First-principles data

With r²SCAN+rVV10, we obtain for RbGaPaCl6 (P-31c) a shortest Pa–Cl bond length of 2.65 Å, a shortest Ga–Cl bond length of 3.03 Å and a shortest Rb–Cl bond length of 3.26 Å.

With r²SCAN, we obtain for HoKRb<sub>2</sub>F<sub>6</sub> (P2<sub>1</sub>/c, monoclinic) a K<sub>0</sub> of 35 GPa.

Calculations on RbYMgBr6 (P-31c) with r²SCAN+rVV10 yield an electron effective mass m* of 3.20 m_0.

Calculations on PtTe (Cmcm, orthorhombic) with HSE06 yield a calculated bandgap of 0.00 eV. In experiments on PtTe (R-3m), the band gap is 0 eV (a metal, no gap).

With r²SCAN, we obtain for Cu<sub>15</sub>Pd<sub>2</sub>Sr<sub>2</sub> (R-3m, rhombohedral) a Cu–Cu nearest-neighbor distance of 2.45 Å, a Pd–Pd nearest-neighbor distance of 2.59 Å and a shortest Sr–Pd bond length of 2.97 Å.

Calculations on ZnCrPuO6 (P-31c) with r²SCAN+U yield a magnitude of the Cr spin magnetic moment with spin-orbit coupling of 2.25 Bohr magnetons, a magnitude of the Pu spin magnetic moment with spin-orbit coupling of 1.47 Bohr magnetons and a net spin moment μ<sub>S</sub> from a spin-orbit calculation of 3.93 μB per formula unit.

With r²SCAN, we obtain for Fe<sub>3</sub>GeC (C2/c, monoclinic) a normalized volume derivative of the magnetic moment, (V/M)(dM/dV) of 1.48 and an incompressibility K of 152 GPa.

Calculations on VW4Si10 (I4/mmm) with r²SCAN yield an imaginary dielectric function ε<sub>2</sub> (interband only) at 0.5 eV of 18, an imaginary dielectric function ε<sub>2</sub> (interband only) at 0.75 eV of 9.3, an imaginary dielectric function ε<sub>2</sub> (interband only) at 1 eV of 7.6, an imaginary dielectric function ε<sub>2</sub> (interband only) at 1.25 eV of 7.7, an imaginary dielectric function ε<sub>2</sub> (interband only) at 1.5 eV of 7.9 and an imaginary dielectric function ε<sub>2</sub> (interband only) at 2 eV of 9.6.

With r²SCAN, we obtain for Al<sub>3</sub>Mn<sub>4</sub>Hf<sub>2</sub>C<sub>3</sub> (C2/c, monoclinic) a Fermi-level DOS projected onto Hf 5d orbitals (per eV per Hf atom) of 0.50, a Fermi-level DOS projected onto Mn 3d orbitals (per eV per Mn atom) of 0.65, a Fermi-level DOS projected onto Al 3p orbitals (per eV per Al atom) of 0.15 and a Fermi-level DOS projected onto C 2p orbitals (per eV per C atom) of 0.12.

With r²SCAN, we obtain for Ag<sub>3</sub>Mg<sub>2</sub>Y (P4/mmm, tetragonal) an average Bader charge of Y of 1.57 e, an average Bader charge of Mg of 1.53 e and an average Bader charge of Ag of -1.55 e.

Calculations on Y4SiSbTe2 (P2/m) with r²SCAN+rVV10 yield a stiffness coefficient c<sub>44</sub> of 56.3 GPa, a stiffness coefficient c<sub>55</sub> of 53.4 GPa, a stiffness coefficient c<sub>66</sub> of 43.7 GPa, a stiffness coefficient c<sub>15</sub> of -16.4 GPa, a stiffness coefficient c<sub>25</sub> of 18.8 GPa and a stiffness coefficient c<sub>35</sub> of 0.8 GPa.

Calculations on Rh<sub>5</sub>TaMg<sub>4</sub> (P4/mmm, tetragonal) with r²SCAN yield a mean atomic volume of 15.1 Å³/atom.

Calculations on La4GaBiN (Cmcm) with r²SCAN+rVV10 yield a lightness in the CIE L*a*b* color space of 70, a CIE a* of -1, a CIELAB b* of 1 and a CIE 1976 a,b chroma of 1.

With r²SCAN shifted to the HSE06 gap, we obtain for RuK<sub>4</sub>O<sub>5</sub> (C2, monoclinic) a calculated E<sub>onset</sub> − E<sub>g</sub> of 0.03 eV, an E<sub>onset</sub> (direct absorption, α = 10/μm) of 3.68 eV, an optical absorption coefficient for vertical transitions at a wavelength of 589 nm of 0.00 per μm and a maximum theoretical PV efficiency for a 0.5-micrometer-thick absorber (direct absorption only) of 7.4 %.

Calculations on VNiSbO<sub>6</sub> (P-31c, trigonal) with r²SCAN+U shifted to the HSE06 gap yield a calculated E<sub>onset</sub> − E<sub>g</sub> of 0.06 eV, an E<sub>onset</sub> (direct absorption, α = 10/μm) of 2.79 eV, an optical absorption coefficient for vertical transitions at a wavelength of 589 nm of 0.00 per μm and a maximum theoretical PV efficiency for a 0.5-micrometer-thick absorber (direct absorption only) of 10.4 %.

Calculations on Sr2PdSb2 (C2/m) with r²SCAN+rVV10 yield a lightness in the CIE L*a*b* color space of 69, a CIE a* of 4, a CIELAB b* of -1 and a CIE 1976 a,b chroma of 4.